DFT-PBEsol run on PdPtS2 (space group Pmm2, #25) finished: volume = 18.3 Å³/atom
PBE+D3(BJ) run on NbSn2Se6 (space group C2/m, #12) finished: volume = 24.4 Å³/atom
PET-OMat-S (machine-learned potential) run on cupric oxide (space group P4_2/mmc, #131) finished: volume = 11.1 Å³/atom; vs experiment: CuO (C2/c): volume = 10.13 Å³/atom (diffraction)
DFT-PBEsol run on GeSn5N8 (space group Pm, #6) finished: volume = 15.6 Å³/atom